Simulation summary

Within PBE+D3(BJ), the (0001) surface of beta-Si3N4 in P63/m (7.3 Å film) is found to have a VBM depth below vacuum of 5.78 eV.
Within optB88-vdW, Be10ZnCdO12 in P1 (remark: doubtful: the cell isn't fully relaxed) is found to have a hole conductivity effective mass (directional harmonic mean) of 1.753 m0.
BaPbV2Se6 in P-6m2 was studied in PET-OMat-S (machine-learned potential), where its formation energy per atom equals -0.82 eV atom⁻¹.
Within SevenNet-0 (machine-learned potential), Pd2SnGe in Pmn21 (remark: without LO-TO splitting) is found to have an ω_max(Γ) of 176 cm-1.
Within PBE+D3(BJ), the (0001) surface of Sn in P63/mmc (3.8 Å film, hydrogen-capped) is found to have a VBM depth below vacuum of 4.87 eV.
zircon-type hafnium(IV) silicate was studied in r2SCAN, where its hole conductivity effective mass (directional harmonic mean) equals 2.381 m0 and its largest normal-mode wavenumber at the simulation cell's Brillouin-zone center equals 1026 cm-1.
Within PBEsol, the (10-10) surface of WMoC2 in P-3m1 (5.1 Å film) (remark: doubtful: it includes the strain energy of another functional's geometry) is found to have a surface energy of 2.76 J/m².
Substitutional vanadium on the Zr site (8-fold site) in Zr3GeO8 in I-42m (1-in-6 replacement) was studied in BLYP, where its largest single-site spin moment (m_max) equals 1.002 Bohr magnetons.
The (110) surface of RbKCl2 in P4/mmm (9.8 Å film) was studied in r2SCAN+SOC (remark: doubtful: it includes the strain energy of another functional's geometry), where its surface energy equals 0.14 J/m².
SnPtS4 in P2/m was studied in SevenNet-l3i5+D3(BJ) (machine-learned potential), where its formation energy per atom equals -0.49 eV atom⁻¹.
Within PBE+D3(BJ), the (11-20) surface of Ga2PAs in P3m1 (3.9 Å film) is found to have a VBM depth below vacuum of 5.66 eV.
Within r2SCAN, Nb2SiN in P4/mmm is found to have a DOS within ~0.4 eV of E_F of 0.562 states/eV per atom.
The point defect V_Pt^{0} in PtPdSe4 in P2/m (24-atom simulation cell) was studied in optB88-vdW (remark: doubtful: the cell, or its vacuum, may be too small for this result), where its DOS within ~0.4 eV of E_F equals 0.452 states/eV per atom.
The point defect P_Ti^{0} in a sheet of TiPBr (36-atom cell, chemical potentials of the pure elements) was studied in LDA (remark: doubtful: it includes the strain energy of another functional's geometry), where its ΔE_f equals 2.04 eV.
Within r2SCAN, Cu2TlTe2 in I4/mmm is found to have an a-axis lattice constant of 4.011 angstrom and a lattice parameter c of 15.53 angstrom. Measurements on it find c = 15.21 Å (single crystal, single-crystal X-ray diffraction).
RuNi2Al3 in P2/m was studied in SCAN, where its calculated electronic band gap equals 0.00 eV.
A (001)-oriented film of cobalt metal (Co) (around 12 angstroms thick, outermost cobalt swapped out for iron) was studied in WC, where its net magnetic moment μ equals 1.97 μB per atom.
Within PBEsol, the (010) surface of FeNiB2 in Pmn21 (5.1 Å film) is found to have a vacuum work function of 4.60 eV.
Within PBE, LaCuGe(11-20) surface in P63/mmc (slab thickness = 4.3 Å) is found to have a VBM depth below vacuum of 3.18 eV.
A nanosheet of rhombohedral graphite (carbon) (thickness of 4 layers) was studied in LDA, where its energy of cleavage equals 0.15 J/m².
Within r2SCAN, the (110) surface of NaBi in P4/mmm (19.2 Å film) (remark: doubtful) is found to have a surface energy of 0.29 J/m².
Within r2SCAN, As substituting for S in MgCdSSe in R3m (1 in 7) is found to have a total spin magnetic moment of the cell of 1 Bohr magnetons and a largest single-site spin moment (m_max) of 0.317 Bohr magnetons.
The point defect As_S in PtSTe in P3m1 (1-in-9 replacement) was studied in PBE+D3(BJ), where its a-axis lattice constant equals 3.843 angstrom, its lattice parameter c equals 4.748 angstrom, its mean distance between the dopant and its 3 nearest neighbours equals 2.548 angstrom and its lattice volume change on a per-atom basis equals 0.748 %.
Within PBE, the point defect Al_Sc^{0} in ScAlCS in Pmm2 (32-atom cell, chemical potentials of the pure elements) is found to have a ΔE_f of 0.79 eV.
Within SevenNet-0+D3(BJ) (machine-learned potential), In4Al2N4AsP in Cm is found to have a longitudinal sound velocity v_l (polycrystalline) of 4.725 km s⁻¹, a transverse acoustic velocity v_T in polycrystalline form of 2.177 km s⁻¹ and an elastic-constant Debye temperature T_D of 282.4 K.
Within HSEsol, B1 aluminium nitride(110) surface (slab thickness = 5.7 Å) is found to have a VBM depth below vacuum of 5.44 eV. In the lab, AlN (P63mc) shows an ionisation energy of 9.5 eV (air-exposed epitaxial film, unchanged after sputter and anneal, synchrotron ARUPS).
ZrSnHf2Si2O12 in C2 was studied in PBEsol, where its volume per atom equals 20.1 Å³/atom.
Within PET-OMat-S (machine-learned potential), AuCuSb(010) surface in Pmm2 (slab thickness = 14.7 Å) is found to have a surface energy of 0.62 J/m².
Within PBE, the point defect Sc_Al^{0} in ScAl in R-3m (biaxially strained by +4.5% in the (111) plane, cell of 32 atoms) is found to have a DOS within ~0.4 eV of E_F of 0.706 states/eV per atom.
Within LDA, TaTiP2 in P4/mmm is found to have a volume per atom of 15.1 Å³/atom.
Ga substituting for Mg in ilmenite-type MgSnO3 in R-3 (1 in 8) was studied in PBEsol, where its energy of substitution equals 3.24 eV.
Within HSEsol, SnSiO4 in C2 is found to have a calculated electronic band gap of 4.21 eV.